- HfSSe, atomically thin sheet, +0.8% biaxial strain in its plane: DFT (r2SCAN) mean nearest-neighbour (NN) spacing 2.589 Å, z_max − z_min of the atomic positions 3.162 Å, distance from selenium to the closest atom in its first coordination shell 2.669 Å, longest Se–neighbour distance in the first coordination sphere 2.675 Å
- MgCdCo4O8 (F-43m), +0.75% biaxial strain in the (110) plane: DFT (PBE) calculated band-gap energy 0.58 eV
- cotunnite-type calcium dihydride (Pnma, No. 62): DFT (PBEsol) cell parameter a 5.808 Å, b-axis lattice constant 3.532 Å, cell parameter along the c axis 6.682 Å, mass density 2.040 g/cm³, mean nearest-neighbour (NN) spacing 2.269 Å, shortest interatomic distance involving Ca 2.215 Å; vs measured: a = 5.945, b = 3.592, c = 6.805 Å (powder X-ray diffraction, on the paper's own axes), density 1.9 g/cm³ (orthorhombic, calculated from unit cell)
- ScTeCl, atomically thin sheet: DFT (LDA) average electron effective mass 0.88 m₀
- TiIn₃N₄ (Pm-3m, No. 221): GFN1-xTB (tight binding) compression modulus 117 GPa
- titanium(IV) oxide(B) (C2/m, No. 12), +1.2% uniaxial strain along [001]: Buckingham (force field) average volume per atom 12.0 Å3/atom; vs measured: unstrained TiO2 (P42/mnm): volume 10.41 Å³/atom (diffraction)
- ordered W₀.₂₅Mo₀.₇₅O₃ (Pm, No. 6), +2% uniaxial strain along [100], other dimensions held: rVV10 mean nearest-neighbour (NN) spacing 1.783 Å, distance from oxygen to the closest atom in its first coordination shell 1.689 Å, longest O–neighbour distance in the first coordination sphere 1.971 Å
- MoCoSiGe (Pmm2, No. 25): PET-OMat-S (machine-learned potential) Hill-averaged shear modulus GH 47.38 GPa, Hill Young's modulus EH 130.6 GPa, polycrystalline Poisson's ratio ν (Hill average) 0.378, aggregate compressional wave velocity VP 5.507 km s⁻¹, transverse sound velocity vt of the polycrystalline aggregate 2.438 km s⁻¹, Debye temperature ΘD from the average sound velocity 345.7 K
- InGaO3 (R3c), -3% biaxial strain in the (11-20) plane: GLLB-SC (remark: doubtful) hole conductivity effective mass (directional harmonic mean) 1.625 m₀
- CsCl-type AuMn: PET-OMat-S (machine-learned potential) (remark: not the ground state) average volume per atom 16.6 Å3/atom
- Cd₂AsI (P3m1, No. 156): r2SCAN+D3(BJ) (remark: doubtful: it includes the strain energy of another functional's geometry) formation energy per atom -0.39 eV/atom
- zinc silicon nitride (ZnSiN₂) (R-3m, No. 166), on the lattice of ZnGeN2: PET-OMat-S (machine-learned potential) compression modulus 126 GPa
- TlNaPb₂I₆ (P4/mmm, No. 123): DFT (PBEsol) (remark: without LO-TO splitting) maximum zone-center phonon frequency (no LO-TO splitting) 124 1/cm
- rock-salt AgCl (Fm-3m), -0.75% uniaxial strain along [110]: GFN1-xTB (tight binding) E_strain 0.032 meV per atom, axial stress under uniaxial loading (tensile positive) -0.079 GPa
- TiNb2Mo3N6 (P3m1), +6.75% shear strain between [11-20] and [1-100]: DFT (PBEsol) near-Fermi-level density of states (DOS, window half-width ≈ 0.4 eV) 0.408 states/eV per atom, E_strain 23.14 meV per atom, σ_shear 11.33 GPa
- Sr2RuSnO6 (I4/m), +0.5% biaxial strain in the (100) plane: BLYP (remark: not the ground state) calculated band-gap energy 0.00 eV
- sodium aurate (NaAuO₂) (C2/m, No. 12): DFT (PBE) (remark: doubtful) mean nearest-neighbour (NN) spacing 2.136 Å, b-axis lattice constant 3.052 Å, Au-site bond length averaged over the 4 nearest neighbours 2.035 Å
- ordered Hg₀.₅Zn₀.₅S (P3m1, No. 156), -1.5% uniaxial strain along [11-20]: HSE06@PBE calculated direct gap Eg,dir 1.411 eV
- yttrium dialuminide (YAl₂) (Fd-3m, No. 227): DFT (r2SCAN) near-Fermi-level density of states (DOS, window half-width ≈ 0.2 eV) 0.554 states/eV per atom, melting point 1842 K; vs measured: melting point 1758 K
- KLiTa₂O₆ (Cmmm, No. 65): SevenNet-l3i5 (machine-learned potential) formation energy per atom -2.61 eV/atom
- TiTa2Nb2N5 (R3m): DFT (PBE) near-Fermi-level density of states (DOS, window half-width ≈ 0.2 eV) 0.461 states/eV per atom
- HfZr₂C₃ (I4/mmm, No. 139): DFT (PBE) near-Fermi-level density of states (DOS, window half-width ≈ 0.2 eV) 0.143 states/eV per atom, Drude plasma energy ħω_p averaged over directions 2.972 eV, basal-plane Drude plasma energy ħω_p 2.956 eV, c-axis unscreened plasma energy 3.003 eV, ρ0λ averaged over transport directions 34.47 10⁻¹⁶ Ω m², ρλ perpendicular to the c-axis 34.69 10⁻¹⁶ Ω m²
- AlInN2 (R-3m), +2.25% uniaxial strain along [0001], other dimensions held: DFT (PBE) E_strain 7.317 meV per atom, axial stress under uniaxial loading (tensile positive) 9.490 GPa
- InGaN2 (P3m1), -1% biaxial strain in the (10-10) plane: DFT (PBEsol) cell parameter along the c axis 5.445 Å, mass density 6.666 g/cm³, mean nearest-neighbour (NN) spacing 1.983 Å, distance from nitrogen to the closest atom in its first coordination shell 1.913 Å, longest N–neighbour distance in the first coordination sphere 2.158 Å, strain along the (10-10) plane normal 0.814 %
- ScN (P63mc), on the lattice of InN: B3LYP calculated band-gap energy 4.42 eV; vs measured: unstrained ScN (Fm-3m): band gap 0.9 eV
- W3MoSe6Te2 (Pmm2), +1% uniaxial strain along [001]: HSE06@PBE calculated direct gap Eg,dir 1.390 eV
- NbWS2Se2, sheet: DFT (PBE) near-Fermi-level density of states (DOS, window half-width ≈ 0.2 eV) 0.611 states/eV per atom
- anti-CdI2-type dititanium monoxide, -3% biaxial strain in the (0001) plane: PET-OMAD-S (machine-learned potential) average volume per atom 11.5 Å3/atom
- NbMo2 (P-3m1), on the lattice of WMo2: DFT (PBEsol) mean nearest-neighbour (NN) spacing 2.714 Å, Nb-site bond length averaged over the 8 nearest neighbours 2.721 Å
- Zr2TiNbC2Si2 (Pmm2), +1.6% biaxial strain in the (010) plane: MACE-MPA-0 (machine-learned potential) average volume per atom 15.6 Å3/atom
- NaScMn₂O₆ (I-42m, No. 121): PW91 (remark: not the ground state; doubtful: it includes the strain energy of another functional's geometry) formation energy per atom -2.20 eV/atom
- Zn₃GaAlO₆ (R3m, No. 160), -3% uniaxial strain along [0001]: DFT (PBE) hole conductivity effective mass (directional harmonic mean) 1.136 m₀